compound  symmetry  case  functional  remark  result  measured
BaFe2P2O8  P-1  -  HSEsol  -  calculated band gap 2.73 eV  BaFe2P2O8 (R-3): optical gap = 1.5 eV (optical spectroscopy)
HfZrO4  Pc  -  GW (G₀W₀@PBEsol)  -  calculated smallest direct gap 5.939 eV  -
ZrPtS4  P2/m  -  PBE+D3(BJ)  -  electron effective mass 0.42 electron masses  -
W2MoS6  P3m1  biaxially strained by -1.5% in the (0001) plane  PET-MAD-S 1.6+D3(BJ) (machine-learned potential)  without LO-TO splitting  highest zone-center phonon 451 cm⁻¹  -
ScAlIn2O6  R3  -  r²SCAN  -  lattice constant a 5.280 Å; lattice constant c 14.01 Å; density 5.853 g/cm³; mean distance to the nearest neighbour 1.985 Å; shortest distance from Sc to its first shell of neighbours 2.050 Å; longest distance from Sc to its first shell of neighbours 2.209 Å  -
Ga2Al2P3As  Pm  +3.6% (100) biaxial strain, out-of-plane dimension fixed  PBEsol  -  hole mass (harmonic mean over directions) 0.215 m_e; energy relative to the unstrained cell 31.38 meV/atom; mean in-plane stress, positive in tension 6.266 GPa  -
TaNbRu2  P4mm  +4.5% biaxial strain in the (110) plane, other dimensions held  PET-OMat-S (machine-learned potential)  -  energy relative to the unstrained cell 88.94 meV/atom; mean in-plane stress, positive in tension 17.54 GPa  -
Zn3WN4  Pmn2_1  -  PBEsol  -  longest distance from W to its first shell of neighbours 1.885 Å  -